Simulation summary

Formula	Symmetry	System	Theory	Calculated Eg [eV]	expt.
chalcopyrite CdSnAs₂	-	+3% isotropic strain within the (001) plane	PBEsol	0.0	unstrained CdSnAs2 (chalcopyrite, I-42d): band gap 0.26 eV (0 K)
CoNi₂	C2/m, no. 12	-	LDA	0.0	-
TiSiO4	Cmmm	-	HSE06	2.7	-
InGaB4As6	Cm	-2% uniaxial strain along [001]	HSE06	0.8	-
IBr3	P-1	at 2 GPa	DD-r2SCANH	2.0	-
AlB2-type NbB₂	-	+3% shear, axes [11-20] and [0001]	optPBE-vdW	0.0	unstrained NbB2 (P6/mmm): band gap 0 eV (a metal, no gap)
ScVSb	I4/mmm, no. 139	-	r2SCAN	0.0	-
γ-MoC	P-6m2, no. 187	+3.6% shear, axes [0001] and [11-20]	HISS	0.0	unstrained MoC (NaCl type, Fm-3m): band gap 0 eV (a metal, no gap)
NaCdCl₃	R-3, no. 148	in the unit cell of NaCdBr₃	HSE06	4.8	-
CaTiPb2O6	P4mm	-	PBEsol	0.6	-
SrGeH₆	Fm-3m, no. 225	-	DD-RSH-CAM	3.7	-
AuCl3	P21/c	+4.5% shear strain between [001] and [010]	HSE06+D3(BJ)	2.4	-
TiSnS₂Se₂	Cm, no. 8	-	vdW-DF	0.0	-
In2GeCl6	P-3m1	-	SCAN+rVV10	1.4	-
C₁₈H₁₅ClF₃NO	P1, no. 1	-	DD-RSH-CAM	6.4	-
TiWS2Se2	P-3m1	-	r2SCAN+rVV10	0.0	-
C₂H₆Cl₅TaTe	Cmc2₁, no. 36	+5.4% shear, axes [010] and [001]	HSE06+D3	2.8	-
Cd₂Pb₃SnS₆	P3m1, no. 156	in the unit cell of Mg₂Pb₃SnS₆	N12-SX	0.6	-
NaLuTe2	R-3m	-	r2SCAN0	2.9	-
SiH₄	C2/c, no. 15	at 2 GPa	vdW-DF3-opt1	4.7	-
InSbSSe2	P3m1	+0.5% uniaxial strain along [11-20]	M05-2X	2.8	-
BaAl4	I4/mmm	+1.5% biaxial strain in the (001) plane, other dimensions held	PBEsol+D3	0.0	-
Li₄CoN₂	Immm, no. 71	-	HSE06	1.9	-
In₄Ga₂Te₃Se₃	P3m1, no. 156	+2.4% isotropic strain within the (0001) plane	N12-SX	0.6	-
Pb2RuTaO6	P4/mmm	at 15 GPa	PBEsol+DMFT	0.0	-
Au₄Ag₂Cd₃	C2/m, no. 12	-1.6% isotropic strain within the (010) plane	HLE17	0.0	-
Ti₆C₃N₂	C2/m, no. 12	-3% isotropic strain within the (010) plane	r2SCAN	0.0	-
BaAg2SiO3Se	Cmm2	+2% biaxial strain in the (100) plane	HSE06	1.1	-
SrCr2O5	P21/m	-	HISS	3.7	-
tetragonal scheelite BiVO₄	I4₁/a, no. 88	+1.6% isotropic strain within the (001) plane	LDA	2.2	-
Ta₁₅Co	Cmmm, no. 65	-	r2SCAN-L	0.0	-
BaAg₂Ge₂	I4/mmm, no. 139	+0.8% uniaxial strain parallel to [100]	r2SCAN	0.0	-